Simulation summary

Crystal, Symmetry, Functional, Volume [Å³ per atom], experimental value
Ag2Cs2S4Sn, P2/c, DFT (r2SCAN), 30.9, -
titanium trisulfide (TiS3), P21/m, vdW-DF-cx, 18.0, "volume = 18.12 Å³/atom (293 K, diffraction)"
Ge3PrRh, I4mm, DFT (r2SCAN), 19.6, -
Al2Ca3Si6, P-3m1, DFT (r2SCAN), 21.2, -
AlLaO9Si3, P-6c2, DFT (r2SCAN), 12.1, -
AlF6Tl, P42/m, r2SCAN+rVV10, 10.9, -
BiCl3, P-3, HSE06+D3, 26.2, BiCl3 (Pna21): volume = 27.58 Å³/atom (diffraction)
O4SbY, I41/a, DFT (r2SCAN), 12.6, -